Crystal & Space group & Case & experiment & Functional & Volume per atom [Å³/atom] \\
\hline
WAlO$_{4}$ (tungsten aluminum oxide) & Cmmm & (001) plane strained biaxially by +0.75% & unstrained WAlO4 (C2/m): volume = 9.78 Å³/atom (diffraction) & HSE06 & 9.9 \\
BaCdPt intermetallic & P4/nmm & - & - & LDA & 25.3 \\